| crystal | space group | method | average volume per atom [Å³/atom] | lab value |
|---|---|---|---|---|
| O4Ru2Sr | I41/amd, No. 141 | r2SCAN | 14.4 | - |
| Cu8Ga3Ti5 | Pm-3m, No. 221 | PBEsol | 13.4 | - |
| NiS5Zn3 | Pmn21, No. 31 | r2SCAN+rVV10 | 18.0 | - |
| Nd2PtGe2 | I41/amd | r2SCAN | 23.7 | - |
| ordered Sc0.75In0.25N | P-3m1, No. 164 | r2SCAN | 11.7 | - |
| AgAsMg | Pnma, No. 62 | r2SCAN+rVV10 | 18.8 | AgAsMg (F-43m): volume 20.25 Å³/atom (diffraction) |
| Bi2ZnZr | I4/mcm, No. 140 | r2SCAN+rVV10 | 24.0 | - |
| BiNNi3 | I-4m2, No. 119 | r2SCAN+rVV10 | 15.4 | - |
| Al2NbTi2 | Pmn21, No. 31 | r2SCAN | 16.5 | - |
| beryllium difluoride | Pbcm, No. 57 | rev-vdW-DF2 | 10.7 | BeF2 (P6222): volume 12.43 Å³/atom (diffraction) |
| SiW2 | I4/mcm, No. 140 | r2SCAN | 14.4 | - |
| HfMnZn2 | R-3m, No. 166 | r2SCAN | 15.8 | - |